DFT results

Formula  Space group  System  Method  Remark  Result  measured
Pb2Nb2O15Se4  No. 15  -  r2SCAN+rVV10, corrected for spin-orbit coupling  -  theoretical least direct gap 2.96 eV  -
cobalt manganese germanide Co2MnGe  No. 225  -  vdW-DF-cx  -  net moment 1.2 μB per atom  saturation moment per atom 1.246 μB (L21 Heusler, 5 K, SQUID magnetometry)
TiCoSn  F-43m  -  r²SCAN  -  volume 17 Å³ per atom  volume 17.97 Å³/atom (diffraction)
rocksalt barium telluride  No. 225  -  r²SCAN  -  theoretical least direct gap 2.32 eV  -
A15 IrTi3  No. 223  -  AM05  -  lattice constant a 4.950 Å  a = 5.009 Å (diffraction)
half-Heusler CdLiP  No. 216  -  LAK  -  volume 20 Å³ per atom  -
rutile tin dioxide  -  at the r2SCAN geometry  B3LYP  -  theoretical band gap 3.1 eV  band gap 3.6 eV (300 K, optical)
BaHo2ZnO5  Pnma  -  revPBE  of the electrons alone, at long wavelengths  refractive index 2.12; birefringence 0.0226  -
Cs2HgCl4 (cesium tetrachloromercurate)  No. 62  -  vdW-DF2  -  energy of formation -1.6 eV per atom  -
FeSO4 (iron(II) sulfate)  No. 62  -  r2SCAN0  -  volume 12 Å³ per atom  volume 11.81 Å³/atom (293 K, diffraction)
YSi2 (yttrium disilicide)  No. 191  -  rev-vdW-DF2  -  lattice constant a 4.093 Å; lattice constant c 3.931 Å  a = 3.83, c = 4.14 Å (diffraction)
FeLa4Sb2Se10  No. 57  -  B3LYP  -  volume 27 Å³ per atom  volume 25.19 Å³/atom (293 K, diffraction)
zircon-type cerium vanadate  -  -  r2SCAN+rVV10  -  volume 15 Å³ per atom  volume 14.83 Å³/atom (diffraction)
body-centered cubic molybdenum  -  -  PBE+D3  -  net moment 0.0 μB per atom  -
CdCs2Ge3S8  No. 19  -  rVV10  -  energy of formation -0.7 eV per atom  -
TbB2 (terbium diboride)  No. 191  -  MS2  -  volume 12 Å³ per atom  volume 12.20 Å³/atom (diffraction)
Fe2B2O5 (iron pyroborate)  No. 2  -  PBE0  -  spin moment of Fe 3.43 μB  -
SiS2-type beryllium chloride  -  -  optB86b-vdW  -  energy of formation -1.6 eV per atom  formation enthalpy -490.8 kJ/mol, or -1.696 eV/atom (orthorhombic, 298 K)
iron oxide Fe4O5  No. 63  -  vdW-DF-cx  -  volume 10 Å³ per atom  volume 9.94 Å³/atom (diffraction)
rocksalt hafnium nitride  -  -  rev-vdW-DF2  -  longitudinal speed of sound 5.99 km/s; transverse speed of sound 3.40 km/s; Debye temperature 490 K  Debye temperature 421 K (B1, calorimetric, computed per mole of metal atoms, not per mole of all atoms, low-temperature specific heat)
Lu-In compound Lu5In3  No. 193  -  r2SCAN0  -  lattice constant a 8.830 Å; lattice constant c 6.432 Å  -
AgI (silver iodide)  No. 216  -  r2SCAN+D4  -  theoretical least direct gap 1.82 eV  band gap 2.8 eV (zincblende)
Bi12GeO20  No. 197  -  revPBE  -  energy of formation -1.1 eV per atom  -
NaCl-type samarium monotelluride  -  4f electrons treated as valence  LDA+U  -  elastic constant C33 110 GPa; elastic constant C44 16.6 GPa; elastic constant C66 16.6 GPa  -
vanadium germanide V5Ge3  No. 140  -  MS2  -  spin moment of V 0.53 μB  -
Bi3TeO9B  No. 173  -  HSEsol  -  theoretical least direct gap 4.09 eV  -
TbFeO3 (terbium orthoferrite)  No. 62  -  PBE+D3  -  static permittivity 50  static permittivity 21.7 (orthorhombic perovskite, single crystal, along c, 300 K, infrared reflectivity fit)
Ce-Ni compound Ce7Ni3  No. 186  -  PET-OMat, Reuss's bound at 300 K, on a structure that the potential relaxed and DFT didn't  -  bulk modulus 43 GPa  bulk modulus 24.6 GPa (at room temperature, by x-ray diffraction under pressure, on a powder)
ZnSeO3 (zinc selenite)  No. 61  -  PBE0  -  volume 14 Å³ per atom  volume 13.40 Å³/atom (diffraction)
bixbyite lanthana  -  -  HSEsol  -  theoretical band gap 4.8 eV  La2O3 (C-form, Ia-3): optical gap 5.6 eV (film, onset of strong absorption, UV absorption edge)
phenacite-type lithium molybdate  -  -  BLYP  -  theoretical band gap 4.3 eV  -
Cs2Ba3P4O14  No. 19  -  optB88-vdW  -  energy of formation -2.8 eV per atom  -